Within PW91, SnIn2Au3 in C2/m is found to have a calculated band gap of 0.00 eV.

FeLa2LiO6 in R-3 (+1.2% biaxial strain in the (0001) plane) was studied in CHGNet 0.3.0 (machine-learned potential), where its volume equals 11.9 Å^3/atom.

Within PBEsol, In3PAs2 in Pmm2 (-1% biaxial strain in the (001) plane) is found to have a strain energy per atom of 1.354 meV/atom and an average in-plane stress (σ_xx + σ_yy)/2 (tensile > 0) of -0.807 GPa.

ZnHgCdSe3 in P3m1 was studied in MACE-MPA-0 (machine-learned potential), where its volume equals 28.2 Å^3/atom.

As measured, GaP (F-43m) has an electron mass of 0.25 m_e (n-type, cyclotron mass, B along [100], pulsed-field cyclotron resonance). GaP was studied in PBE, where its m_e* equals 0.09 m₀.

As measured, AgCl (Fm-3m) has a band gap of 3.25 eV. Within r2SCAN, chlorargyrite (AgCl) is found to have a calculated band gap of 1.48 eV.

Se3MoO12 in P4 was studied in r2SCAN, where its volume equals 13.2 Å^3/atom.

VTiC2 in R-3m (+1% biaxial strain in the (11-20) plane) was studied in PET-OMAD-S (machine-learned potential), where its strain energy per atom equals 2.853 meV/atom and its average in-plane stress (σ_xx + σ_yy)/2 (tensile > 0) equals 4.921 GPa.

Within r2SCAN, Rb3FeTi7O17 in Cm is found to have a net magnetic moment μ of 0.18 Bohr magnetons per atom.

Within r2SCAN, CaTiO2Se in P3m1 is found to have a calculated direct gap E_g,dir of 1.621 eV.

ZnHgSSe in R3m (+1.5% biaxial strain in the (0001) plane) was studied in PBEsol, where its out-of-plane strain normal to (0001) equals -1.184 %.

Nb2S5 in Cmmm was studied in PBEsol, where its calculated band gap equals 0.00 eV.

CaMgMn2Bi4 in Pmm2 was studied in PET-OMat-S (machine-learned potential) (remark: without LO-TO splitting), where its highest phonon wavenumber at q = 0 (without LO–TO splitting) equals 170 cm-1.

TlCl in Fm-3m (+0.75% shear strain between [110] and [001]) was studied in PBE, where its strain energy per atom equals 0.059 meV/atom and its shear component of the stress tensor equals 0.031 GPa.

Pt2RbCs3Cl12 in P-4m2 (+2.25% shear strain between [001] and [100]) was studied in PBE (remark: without LO-TO splitting), where its highest phonon wavenumber at q = 0 (without LO–TO splitting) equals 318 cm-1.

Ga3N2P in Amm2 was studied in r2SCAN+D3(BJ), where its volume equals 14.0 Å^3/atom.